DFT results

Task: estimate the GW (G₀W₀@PBE) result for rock-salt AgBr (space group Fm-3m) (at 8 GPa).
Answer: calculated smallest direct gap 4.168 eV
Measurements on AgBr (phase not stated) at ambient pressure find a smallest direct gap of 4.44 eV (4.2 K, exciton peak plus binding energy, optical absorption).

Task: estimate the GW (G₀W₀@PBE) result for w-BN (space group P63mc) (under biaxial strain of -2.4% in the (10-10) plane).
Answer: calculated smallest direct gap 10.02 eV
In experiments on BN (hexagonal layered, P63/mmc), the smallest direct gap is 6.36 eV (film, 300 K, photocurrent excitation spectroscopy).

Q: What does PBE0@PBE give for Ruddlesden-Popper Ba2SnO4?
A: The calculated smallest direct gap is 5.492 eV.

Q: What does HSE06@PBE give for cubic BAs?
A: The calculated smallest direct gap is 4.105 eV.
When it is measured, the smallest direct gap is 4.12 eV (298 K, ellipsometry).

Q: What does revPBE give for tetragonal C2 Si1 Ti1 (space group P-4m2)?
A: The calculated smallest direct gap is 0.445 eV.

Task: estimate the HSE06@PBE result for tetragonal Bi2 O2 Se1 (space group I4/mmm) (+2.25% biaxial (001) strain at constant perpendicular cell length).
Answer: calculated smallest direct gap 1.905 eV

Q: What does GGA-PBEsol give for MgZnSe2 (space group P3m1) (-1.5% biaxial strain in the (0001) plane, other dimensions held)?
A: The calculated smallest direct gap is 1.670 eV.

Q: What does HSE06@PBE give for tetragonal Al2 B1 P3 (space group I-4m2)?
A: The calculated smallest direct gap is 1.875 eV.

Task: estimate the GGA-PBEsol result for wurtzite AlN (uniaxial strain ε = -0.75% along [11-20]).
Answer: calculated smallest direct gap 4.129 eV
Experiment gives unstrained AlN (wurtzite, P63mc) a band gap of 5.9 eV (300 K).

Task: estimate the GW (G₀W₀@PBE) result for rock-salt BaTe (space group Fm-3m) (+0.75% uniaxial strain along [001]).
Answer: calculated smallest direct gap 2.866 eV

Q: What does PBE+D3(BJ) give for rutile MgF2 (space group P42/mnm) (+2% uniaxial strain along [001], other dimensions held)?
A: The calculated smallest direct gap is 6.838 eV.
Measurements on unstrained MgF2 (P42/mnm) find a band gap of 12.2 eV.

Q: What does HSE06@PBE give for antifluorite Li2Se (space group Fm-3m)?
A: The calculated smallest direct gap is 4.419 eV.